Calculated properties

[DFT (LDA)] L12 MnPt3 in Pm-3m, no. 221: atomic volume = 14 Å³/atom [observed: volume = 14.80 Å³/atom (diffraction)]
[WC] MgCd2Te3 in P3m1, no. 156, -1% biaxial strain in the (0001) plane: calculated bandgap energy = 1.0 eV
[HSE03] Zn2SSe in P3m1: calculated bandgap energy = 2.3 eV
[PET-OMAD-S (machine-learned potential)] GaVC2 in P3m1, no. 156 (remark: without LO-TO splitting): highest optical phonon frequency at Γ = 838 1/cm
[DFT (PBE)] Co3ZnSi5 in P3m1, +1.2% biaxial strain in the (0001) plane: strain perpendicular to the (0001) plane = -1.309 %
[DFT (LDA)] Ti4HfCN4 in R3m, no. 160, -2.25% biaxial strain in the (0001) plane: strain perpendicular to the (0001) plane = 1.672 %
[DFT (PBEsol)] LaYS3 in P3m1, no. 156: lowest q = 0 optical phonon frequency ν_opt (minus sign if imaginary) = 84.08 1/cm, relative permittivity εr (electronic contribution, averaged over directions) = 7.448, directionally averaged long-wavelength refractive index = 2.729, linear birefringence (e-ray index minus o-ray index) = -0.005
[DFT (r2SCAN)] CuInSSe in Pmm2, no. 25: atomic volume = 23 Å³/atom
[vdW-DF-C09] Ba2ZrPbO6 in P4/mmm: atomic volume = 15 Å³/atom
[DFT (PBE)] Ta2NbMoCo8 in P3m1, no. 156: atomic volume = 13 Å³/atom
[DFT (PBE)] SnO in Cmc21, no. 36 (remark: doubtful: it includes the strain energy of another functional's geometry): formation enthalpy = -1.1 eV per atom [observed: SnO (P4/nmm): formation enthalpy = -280.7 kJ/mol (298 K)]
[PW91] cubic VC: N(EF) = 0.538 states/eV per atom, average Fermi velocity = 4.844 10⁵ m/s
[r2SCAN+rVV10] TaMo3As4 in Fmm2, no. 42 (remark: doubtful: it includes the strain energy of another functional's geometry): ΔE relative to the Pmm2 configuration = -0.102 meV atom⁻¹
[GLLB-SC] KScHf2O6 in Amm2, no. 38: me* = 1.88 mₑ
[DFT (PBEsol)] WO2 in P42/mnm, no. 136, on the lattice of SnO2: mean NN distance = 2.013 Å, mean bond length between the W site and its 6 nearest neighbours = 2.079 Å
[PET-OMAD-S (machine-learned potential)] HfMoN2 in P-3m1, no. 164, +0.75% uniaxial strain along [1-100]: atomic volume = 11 Å³/atom
[DFT (PBE)] ordered Sn0.5Ge1.5SiN4 in Imm2, no. 44, -1% biaxial strain in the (001) plane: reciprocal of the direction-averaged inverse hole effective mass = 0.929 mₑ
[PET-OMat-S (machine-learned potential)] Ga2AlAs3 in R3, no. 146: G_VRH = 38.81 GPa, isotropic Young's modulus in the Voigt–Reuss–Hill (VRH) scheme = 96.23 GPa, C11 = 117.8 GPa, C12 = 40.98 GPa, C13 = 25.24 GPa, C33 = 136.1 GPa
[DFT (r2SCAN)] VTaO2Se2 in Cmmm, no. 65: net magnetic moment μ = 0.0 Bohr magnetons per atom
[PET-OMat-S (machine-learned potential)] SiC in C2/m: atomic volume = 11 Å³/atom [observed: SiC (R3m): volume = 10.35 Å³/atom (diffraction)]
[DFT (PBE)] MnSO4 in Cmcm, no. 63: longest S bond length in the first coordination shell = 1.512 Å
[PBE0] ordered In0.5Al0.5P0.5As0.5 in Pmm2, no. 25, +2.4% biaxial strain in the (001) plane, other dimensions held: calculated bandgap energy = 2.0 eV
[DFT (PBE)] Ruddlesden-Popper Sr2MoO4, on the lattice of Sr2SnO4: net magnetic moment μ = 0.2 Bohr magnetons per atom
[DFT (PBEsol)] Heusler MnCo2Si in Fm-3m: atomic volume = 11 Å³/atom [observed: volume = 11.09 Å³/atom (diffraction)]